First-principles data

- PdGa2 (space group Fm-3m): r2SCAN volume 17.3 Å³/atom
- CuBeGaSe3 (space group Cm): r2SCAN+rVV10 volume 19.9 Å³/atom
- β-ZrNiH (space group Cmcm): r2SCAN volume 11.4 Å³/atom; vs measured: volume 11.76 Å³/atom (diffraction)
- BaMg2N2 (space group P-3m1): r2SCAN+rVV10 volume 15.6 Å³/atom
- ScAsO3 (space group R3c): r2SCAN volume 12.5 Å³/atom
- LaIrGe3 (space group I4mm): r2SCAN volume 20.0 Å³/atom
- scandium monotelluride (space group P63/mmc): r2SCAN volume 25.4 Å³/atom; vs measured: volume 24.71 Å³/atom (293 K, diffraction)
- BaLu2Te4 (space group Pnma): r2SCAN volume 34.5 Å³/atom; vs measured: volume 33.78 Å³/atom (293 K, diffraction)